Calculations on LiAu2ZnAl [P3m1] (on the lattice of MgAu2ZnAl) with HSE06 yield an electronic DOS in a window of about ±0.2 eV centered on the Fermi energy of 0.313 states/eV per atom.
With PBEsol, we obtain for cubic GeIr₂Zn [Fm3̄m] (remark: without LO-TO splitting) a highest Γ-point phonon frequency of 216 cm^-1.
With PET-OMat-S (machine-learned potential), we obtain for rucklidgeite (Bi₂PbTe₄) (remark: doubtful: it includes the strain energy of another functional's geometry) a formation enthalpy of -0.27 eV per atom. Measurements on it find a formation enthalpy of -168.5 kJ/mol, or -0.2495 eV/atom (298 K).
Calculations on monoclinic ordered BeSn₀.₅Ge₀.₅BiAs [C2] with PET-OMAD-S (machine-learned potential) (remark: without LO-TO splitting) yield a highest Γ-point phonon frequency of 487 cm^-1.
Calculations on In5P4Sb [I-4m2] with SCAN yield a calculated min. direct gap of 0.250 eV.
With r²SCAN, we obtain for BeCdSi2As4 [I-4] a mean atomic volume of 21.4 Å³/atom.
With SevenNet-l3i5 (machine-learned potential), we obtain for hexagonal CuInSc [P6₃/mmc] a wavenumber of the lowest-lying optical phonon at the Brillouin zone centre (negative if imaginary) of -75.86 cm^-1.
Calculations on Ga [Cmcm] (at 12 GPa) with LDA+SOC yield an electronic DOS in a window of about ±0.2 eV centered on the Fermi energy of 0.323 states/eV per atom.
Calculations on orthorhombic Ag₂Cl₃Rb [Immm] with SevenNet-l3i5 (machine-learned potential) yield a mean atomic volume of 27.9 Å³/atom.
With HISS, we obtain for hexagonal B₂Ba₃O₁₂Ti₃ [P6̄2m] (+0.8% biaxial strain in the (0001) plane) a calculated band-gap energy of 4.48 eV.
With PET-MAD-S 1.6 (machine-learned potential), we obtain for trigonal ordered In₁.₅Ga₁.₅As₂Bi [P3m1] a wavenumber of the lowest-lying optical phonon at the Brillouin zone centre (negative if imaginary) of 23.12 cm^-1.
With PBEsol, we obtain for rhombohedral ClF₂Rb [R3̄m] a total (electronic + ionic) dielectric constant of 6.1.
With HSE12s+SOC, we obtain for monoclinic Al₅Cu₃ [P2/m] a mean atomic volume of 14.5 Å³/atom.
Calculations on AgSO4 [P-1] (-1.5% biaxial strain in the (010) plane) with r²SCAN yield a maximum first-shell S–neighbour separation r_max of 1.489 Å and an out-of-plane strain normal to (010) of 1.633 %.
With HSE06, we obtain for B2 InPd (-1.6% uniaxial strain along [110]) (remark: without LO-TO splitting) a highest Γ-point phonon frequency of 147 cm^-1.
Calculations on monoclinic BiLaRb₂Se₄ [P2/m] with vdW-DF3-opt1 yield a formation enthalpy of -1.33 eV per atom.
With MACE-MPA-0 (machine-learned potential), we obtain for cubic CoMn [Pm3̄m] (+2.4% biaxial strain in the (110) plane) (remark: without LO-TO splitting) a highest Γ-point phonon frequency of 217 cm^-1.
Calculations on rhombohedral N₂NaTa [R3̄m] (at 10 GPa) with PBEsol yield a mean atomic volume of 11.1 Å³/atom.
With PET-MAD-S 1.6+D3(BJ) (machine-learned potential), we obtain for monoclinic ordered Sr₀.₇₅Ca₀.₂₅Se₂ [P2] a mean atomic volume of 27.9 Å³/atom.
With r2SCAN+rVV10, we obtain for ilmenite-type zinc metatitanate [R3̄] a formation enthalpy of -2.71 eV per atom. Experimentally, it has a formation enthalpy of -309.1 kcal/mol (298 K).
With SCAN, we obtain for cubic ordered PdIn₀.₅Ga₀.₅ [Fm3̄m] a mean atomic volume of 15.9 Å³/atom.
Calculations on trigonal ordered Mg₀.₅Cd₀.₅S₀.₅Se₀.₅ [P3m1] (at 3 GPa) with PBEsol yield a calculated band-gap energy of 1.78 eV.
With rVV10, we obtain for TaPd2 [Immm] (-0.75% uniaxial strain along [001]) a mean atomic volume of 16.3 Å³/atom. Measurements on unstrained TaPd2 (Immm) find a volume of 15.36 Å³/atom (diffraction).
Calculations on Ti4AuAsN2 [P-6m2] with r²SCAN yield a formation enthalpy of -1.32 eV per atom.